Simulation summary

FePt2Au, slab model of the (11-20) surface, ~8 Å thick, outermost Au replaced by Ag
functional: HSE06
calculated band gap: 0.00 eV

Co4PtNi in No. 25
functional: HSE06
calculated band gap: 0.00 eV

Ce2N2Se in P-3m1, (10-11) surface, 15.1 Å film
functional: HSE06
calculated band gap: 1.60 eV

Co2PtTe6 in No. 162, (11-20)-oriented surface, slab thickness = 10.0 Å
functional: HSE06
calculated band gap: 0.00 eV

HgZnS2 in No. 33, (010)-oriented surface, slab thickness = 4.0 Å
functional: HSE06
calculated band gap: 3.11 eV

CaMg2Zn9 in C2/m, (100) surface, 4.2 Å film
functional: optB88-vdW
calculated band gap: 0.00 eV

CsKHgTe in No. 93
functional: HSE06
calculated band gap: 2.36 eV

InSb in No. 136, (100)-oriented surface, slab thickness = 11.9 Å
functional: r²SCAN
calculated band gap: 0.70 eV
measured: bulk InSb (zinc blende, F-43m): band gap = 0.17 eV (300 K, FTIR transmittance)

MgAg2Cu, slab model of the (100) surface, ~10 Å thick ({110} of the parent tetragonal lattice), outermost Ag replaced by Au
functional: HSE12s+SOC
calculated band gap: 0.00 eV

Mg2SeI2 in No. 164, nanosheet, 1 ML
functional: HSE06+D3
calculated band gap: 3.52 eV

Mg2CdZnO4 in No. 121
functional: HSE06
calculated band gap: 2.99 eV

La6GeTe5 in No. 12
functional: PBEsol
calculated band gap: 0.00 eV

RuCo2GeSi2 in No. 99
functional: HISS
calculated band gap: 0.00 eV

V2O5 in No. 2
functional: LDA
calculated band gap: 1.47 eV
measured: V2O5 (orthorhombic layered (Pmmn)): optical gap = 2.38 eV (optical reflectance)

LaScO3 in No. 187, (11-20)-oriented surface, slab thickness = 14.8 Å
functional: PBEsol
calculated band gap: 0.70 eV
measured: bulk LaScO3 (Pnma): band gap = 6.0 eV (onset of optical conductivity)

MgAgZn2 in No. 119, (100)-oriented surface, slab thickness = 6.1 Å
functional: HISS
calculated band gap: 0.00 eV